1. In4As3PS8Se8 (C2): r2SCAN meta-GGA hole effective mass mh* harmonically averaged over directions 0.822 m_e, E_mix (ref. InPS2Se2 and InAsS2Se2, both C2) 0.386 meV/atom
2. Ti5In2Bi (I4/mmm), (100)-oriented surface, thickness t = 8.4 Å: r2SCAN meta-GGA WF 4.08 eV
3. ScPt2In (P4/mmm), (110)-oriented surface, thickness t = 17.0 Å: HSE06 hybrid DFT WF 4.32 eV
4. Li2CaAg2As2 (R-3m): SCAN+rVV10 average DOS within approximately ±0.2 eV of the Fermi level 0.096 states/eV per atom
5. SnSi6C (Cm), (010)-oriented surface, thickness t = 9.1 Å: r2SCAN meta-GGA surface energy γ 1.06 J/m²
6. CoNi2Pt2Pd (I-4m2): r2SCAN meta-GGA average DOS within approximately ±0.4 eV of the Fermi level 0.995 states/eV per atom, spin polarisation near the Fermi level -60.71 %, max. atomic spin moment ms 2.163 μ_B
7. thortveitite-type indium germanate (C2/m), Bi-on-Ge substitution (Bi_Ge), 1-in-6 replacement: SevenNet-0 (machine-learned potential) ΔE_sub 3.60 eV
8. Cd4Hg3Se2Te5 (P1), neutral Te vacancy (V_Te) (site 5 of 5), simulation box of 28 atoms: HISS+SOC calculated largest spacing between adjacent energy levels near the Fermi level 1.313 eV, calculated E_gap (HOMO-LUMO) 1.313 eV
9. Co2ZnSi (P4/mmm), (110)-oriented surface, thickness t = 7.6 Å: r2SCAN meta-GGA surface energy γ 2.08 J/m²
10. β-cobalt sulfate, neutral antisite Co on the S sublattice (Co_S), simulation box of 48 atoms: r2SCAN meta-GGA (remark: not the ground state) cell spin magnetic moment 27 μ_B, max. atomic spin moment ms 2.763 μ_B
11. CaPdRhGe2 (I-4m2), neutral Rh-on-Ge antisite, 25-atom cell: DFT (PBEsol) average DOS within approximately ±0.4 eV of the Fermi level 0.508 states/eV per atom
12. KPb2C2O6F (P6_3/mmc), atomically thin sheet, layer count 2: rVV10 calculated direct band gap 2.819 eV; vs lab value: bulk KPb2C2O6F (P63/mmc): band gap 3.9 eV (UV-vis absorption edge)
13. PtNi2Cu3 (P-6m2), (11-20)-oriented surface, thickness t = 7.7 Å: DFT (PBEsol) average DOS within approximately ±0.2 eV of the Fermi level 0.991 states/eV per atom, spin polarisation near the Fermi level -44.62 %, max. atomic spin moment ms 0.528 μ_B
14. SrRuP2O8 (C2/m): DFT-LDA max. atomic spin moment ms 1.349 μ_B
15. Pt12Si3Ge (Cm): DFT (PBEsol) average DOS within approximately ±0.4 eV of the Fermi level 0.342 states/eV per atom, E_mix (ref. Pt3Si and Pt3Ge, both C2/m) 3.233 meV/atom
16. La6SnSb (P4/mmm), neutral Sb vacancy (V_Sb), simulation box of 32 atoms: r2SCAN+SOC average DOS within approximately ±0.4 eV of the Fermi level 1.196 states/eV per atom
17. MgZn4Se5 (I-4): DFT-LDA electron effective mass 0.09 m_e
18. ScFeGe (P4/nmm): r2SCAN meta-GGA average DOS within approximately ±0.4 eV of the Fermi level 0.556 states/eV per atom, spin polarisation near the Fermi level -39.55 %, max. atomic spin moment ms 2.918 μ_B; vs lab value: ScFeGe (hexagonal Fe2P-type, P-62m): ordered moment 0.53 μB (single crystal, for Fe, 4 K, single-crystal neutron diffraction)
19. CaMn2NP (Cmcm): r2SCAN meta-GGA average DOS within approximately ±0.2 eV of the Fermi level 0.554 states/eV per atom, spin polarisation near the Fermi level 30.72 %, max. atomic spin moment ms 2.477 μ_B
20. Cu2HfS3 (C2/m), (110)-oriented surface, thickness t = 10.8 Å: HSE06 hybrid DFT ionization potential (IP) 6.12 eV
21. SnGeSi2Se8 (C2), neutral Sn vacancy (V_Sn), simulation box of 48 atoms: DFT-LDA cell spin magnetic moment 2 μ_B, max. atomic spin moment ms 0.561 μ_B
22. Zr3TiB2 (Cm): r2SCAN meta-GGA average DOS within approximately ±0.4 eV of the Fermi level 0.755 states/eV per atom, polycrystalline shear modulus in the Voigt-Reuss-Hill approximation 78.76 GPa, VRH-averaged elastic modulus E 197.0 GPa, E_mix (ref. Zr2B and Ti2B, both C2/m) 39.33 meV/atom, Poisson's ratio (Hill) 0.251, longitudinal sound velocity vl (polycrystalline) 6.310 km s⁻¹
23. Pb4SnSeTe4 (R-3m), (11-20)-oriented surface, thickness t = 4.5 Å: optB88-vdW calculated electronic band gap 1.14 eV
24. Cu2ZnSnO4 (C2/m), neutral Sn vacancy, 32-atom cell: DD-RSH-CAM calculated E_gap (HOMO-LUMO) 0.346 eV, cell spin magnetic moment 4 μ_B, max. atomic spin moment ms 0.701 μ_B
25. 2H-tantalum diselenide (P6_3/mmc), C-on-Se substitution (C_Se), 1-in-16 replacement: r2SCAN+D3(BJ) (remark: doubtful: the cells may differ in a second way, such as a distortion that only some of them made, so their differences needn't come from the stated change) average DOS within approximately ±0.4 eV of the Fermi level 0.455 states/eV per atom
26. AgCd2AlTe4 (I-42m), P-on-Te substitution (P_Te), 1-in-16 replacement: DFT (PBEsol) ΔE_sub 1.18 eV
27. LaNi4Ge2 (I4/mcm): MACE-MPA-0 (machine-learned potential) single-crystal elastic constant C44 34.17 GPa, Poisson's ratio (Hill) 0.368, longitudinal sound velocity vl (polycrystalline) 4.603 km s⁻¹, aggregate shear-wave velocity VS 2.104 km s⁻¹, Debye temperature from elastic constants 285.7 K
28. AuAgF5 (C2/c), Cd substituting for Ag, 1 in 4: r2SCAN+D3(BJ) cell spin magnetic moment 1 μ_B, max. atomic spin moment ms 0.507 μ_B
29. PdNi2 (P-3m1), (10-10)-oriented surface, thickness t = 4.5 Å: r2SCAN meta-GGA mean nearest-neighbour distance 2.434 angstrom, distance between the top and bottom atomic planes of the slab 3.590 angstrom, shortest interatomic distance 2.376 angstrom
30. GaGeSb (R-3m): r2SCAN+D3(BJ)+SOC average DOS within approximately ±0.2 eV of the Fermi level 0.064 states/eV per atom
31. In2Sn7 (P-31m), (10-10) surface, 19.7 Å film: HSEsol WF 4.05 eV
32. Rb2KTeH (P4/mmm), neutral H vacancy (V_H), 40-atom supercell, referenced to the pure elements: PET-OMat-S (machine-learned potential) formation enthalpy 0.97 eV